Calculated properties

OsO2 in P42/mnm was studied in r2SCANh, where its lattice constant a equals 4.495 Å and its c lattice constant equals 3.184 Å. In the lab, it shows a = 4.51, c = 3.19 Å (tetragonal).
γ-CuI in No. 216 was studied in BEEF-vdW, where its C33 equals 42.6 GPa, its C44 equals 19.2 GPa and its C66 equals 19.2 GPa. Measurements on it find a C44 of 18.2 GPa (sphalerite).
Within MS2, B2 CoAl in Pm-3m is found to have a μ_spin(Co) of 0.63 μ_B.
zinc-blende ZnS in F-43m was studied in SCAN (remark: without LO-TO splitting), where its highest phonon wavenumber at q = 0 (without LO–TO splitting) equals 272 cm⁻¹. In the lab, ZnS (F-43m) shows a highest zone-centre phonon of 277.5 cm⁻¹ (16 K, Raman scattering).
Bi2Mg2Ca in No. 164 was studied in DFT (LDA), where its E_f equals -0.62 eV atom⁻¹.
Within RPA, TbN in Fm-3m (on the r2SCAN structure) is found to have a K_0 of 174 GPa. When TbN (Fm-3m) is measured, the bulk modulus is 176 GPa (high-pressure X-ray powder diffraction to 43 GPa).
chalcopyrite ZnGeP2 in I-42d was studied in r2SCAN, at 300 K with vibrations, where its cell volume per atom equals 20.1 Å³ per atom. Experimentally, ZnGeP2 (I-42d) has a volume of 20.05 Å³/atom (diffraction).
Rb(H2SeO3)(HSeO3) in P212121 was studied in DFT-PBE, where its lattice constant a equals 6.096 Å, its b-axis lattice constant equals 6.570 Å and its c lattice constant equals 18.323 Å. When it is measured, a = 5.899, b = 6.243, c = 17.909 Å (diffraction, on the paper's own axes).
Within OFR2, lillianite Bi2Pb3S6 is found to have a calculated smallest direct gap of 0.75 eV.
Within rVV10, hexagonal perovskite Ta4Ba5O15 is found to have a cell volume per atom of 14.8 Å³ per atom. As measured, Ta4Ba5O15 (P-3m1) has a volume of 14.23 Å³/atom (diffraction).
B3 BeS was studied in HSEsol, where its calculated smallest direct gap equals 6.75 eV.
Within vdW-DF-cx, bcc V is found to have a lattice constant a of 2.962 Å. In the lab, V (Im-3m) shows a = 3.024 Å (298 K, X-ray diffraction).
spinel Co3O4 was studied in r2SCAN+D3 (remark: D3 may have made this false), where its μ_spin(Co) equals 2.33 μ_B. Measurements on Co3O4 (Fd-3m) find an ordered moment of 3.02 μB (normal spinel, for Co).
Within B3LYP, Ca4GdO10B3 in No. 8 is found to have a calculated smallest direct gap of 6.38 eV.
helvine (Mn4Be3Si3O12S) was studied in revPBE (remark: in its own antiferromagnetic order), where its net magnetic moment μ equals 0.00 Bohr magnetons per atom.
Within r2SCANh, orthorhombic FeGdO3 (remark: without LO-TO splitting) is found to have a highest phonon wavenumber at q = 0 (without LO–TO splitting) of 662 cm⁻¹. Measurements on it find a highest zone-centre phonon of 640.5 cm⁻¹ (powder, 80 K, Raman).
Within optB88-vdW, NbN in No. 225 is found to have an effective isotropic shear modulus μ of 126 GPa, a polycrystalline elastic modulus E of 333 GPa, a polycrystalline Poisson's ratio ν of 0.321, a C11 of 674 GPa, a C12 of 128 GPa and a C13 of 128 GPa. In experiments on NbN (Fm-3m), the shear modulus is 165 GPa (Voigt average of elastic constants measured by neutron scattering), the Young's modulus is 400 GPa (sound velocity), the Poisson's ratio is 0.26 (sound velocity), the C11 is 608 GPa (295 K, neutron scattering) and the C12 is 134 GPa (295 K, neutron scattering).
orthoferrite FeTbO3 was studied in DFT (LDA), where its lattice constant a equals 5.430 Å, its b-axis lattice constant equals 7.248 Å and its c lattice constant equals 5.016 Å. Measurements on it find a = 5.602, b = 7.635, c = 5.326 Å (diffraction, on the paper's own axes).
Within PBE+D3, Ca4LaO(BO3)3 in Cm is found to have a lattice constant a of 8.141 Å, a b-axis lattice constant of 16.069 Å, a c lattice constant of 3.624 Å and a unit-cell angle β of 101.35 deg. Measurements on it find a = 8.168, b = 16.081, c = 3.63 Å (X-ray diffraction, on the paper's own axes).
Cs2KMnF6 in Fm-3m was studied in HSEsol, where its calculated smallest direct gap equals 3.65 eV.
Within BLYP, Cu3Au-type Au3Pd is found to have a lattice constant a of 4.204 Å.
Within revTPSS, MnNaF3 in No. 62 is found to have a C33 of 88.0 GPa, a C44 of 19.1 GPa and a C66 of 25.1 GPa.
Within r2SCAN+D4, Mo3Sb7 in Im-3m is found to have a lattice constant a of 9.587 Å. When Mo3Sb7 (Im-3m) is measured, a = 9.569 Å (Guinier X-ray powder diffraction).
SnNb2C MAX phase in No. 194 was studied in rev-vdW-DF2, where its cell volume per atom equals 15.8 Å³ per atom.